{"formula": "Li₂In₂SiS₆", "sg": "Cc", "xc": "r²SCAN+D4", "E_f [eV per atom]": -1.05}
{"formula": "Magnéli phase V₄O₇", "xc": "BEEF-vdW", "longitudinal velocity of sound [km s⁻¹]": 8.07, "transverse sound velocity v_t [km s⁻¹]": 4.24, "Θ_D [K]": 645, "observed": "Debye temperature = 729 K"}
{"formula": "paraelectric SbSI", "sg": "Pnma", "case": "on the r2SCAN+rVV10 structure", "xc": "DD-RSH-CAM with spin-orbit coupling", "calculated direct gap E_g^dir [eV]": 2.29, "observed": "smallest direct gap = 1.88 eV (paraelectric, along c, 298 K, E parallel to c, absorption edge)"}
{"formula": "rutile SnO₂", "sg": "P4₂/mnm", "xc": "HSEsol", "remark": "the highest polar mode's", "TO(Γ) frequency [cm⁻¹]": 617}
{"formula": "cubic HgTe", "sg": "F-43m", "xc": "rVV10", "aggregate shear modulus [GPa]": 10.8, "isotropic Young's modulus [GPa]": 29.4, "isotropic transverse contraction ratio": 0.363, "C11 [GPa]": 43.3, "C12 [GPa]": 31.9, "C13 [GPa]": 31.9, "observed": "shear modulus = 14.7 GPa, Young's modulus = 39.4 GPa (290 K, Hill average from single-crystal stiffnesses), Poisson's ratio = 0.344 (isotropic average of measured elastic constants), C11 = 54.8 GPa (zincblende, 290 K), C12 = 36.6 GPa (cubic)"}
{"formula": "Ti₅Ge₃", "sg": "P6₃/mcm", "xc": "r²SCAN+D3", "net magnetization [μ_B/atom]": 0.00}
{"formula": "NaSc(SeO3)2", "sg": "Pnma", "xc": "optB86b-vdW", "volume per atom [Å³/atom]": 14.3, "observed": "volume = 14.24 Å³/atom (298 K, diffraction)"}
{"formula": "Zr5Sn3", "sg": "P63/mcm", "xc": "revPBE", "E_f [eV per atom]": -0.54, "observed": "formation enthalpy = -569.6 kJ/mol (direct synthesis calorimetry)"}
{"formula": "mixed-valence perovskite CsAuBr₃", "xc": "r2SCAN meta-GGA", "volume per atom [Å³/atom]": 35.0}
{"formula": "BaZnF4", "sg": "Cmc21", "xc": "r²SCAN+rVV10, Reuss's bound, as under hydrostatic pressure", "incompressibility [GPa]": 58}
{"formula": "monoclinic NiWO₄", "case": "structure optimized with r2SCAN+U", "xc": "PBEsol+DMFT at 600 K, paramagnetic", "calculated bandgap energy [eV]": 3.20, "observed": "band gap = 2.97 eV (wolframite)"}
{"formula": "La₃Si₂", "sg": "P4/mbm", "xc": "BEEF-vdW", "E_f [eV per atom]": -0.62}
{"formula": "rutile NiF₂", "sg": "P4₂/mnm", "xc": "HSEsol", "calculated bandgap energy [eV]": 5.73, "observed": "band gap = 9.0 eV"}
{"formula": "GdC₂", "sg": "I4/mmm", "xc": "r²SCAN+rVV10", "remark": "in its own antiferromagnetic order", "net magnetization [μ_B/atom]": 0.00}
{"formula": "BiMn2O5", "sg": "Pbam", "case": "on the r2SCAN+D3 structure", "xc": "HSE06 hybrid DFT", "remark": "on the structure from r²SCAN+D3", "high-frequency relative permittivity": 6.36}
{"formula": "cubic VN", "xc": "r²SCANh", "aggregate shear modulus [GPa]": 180, "isotropic Young's modulus [GPa]": 442, "isotropic transverse contraction ratio": 0.227, "observed": "shear modulus = 142 GPa (NaCl type), Young's modulus = 380 GPa (cubic, 298 K); VN (Fm-3m): Poisson's ratio = 0.256 (film, VRH average of measured elastic constants)"}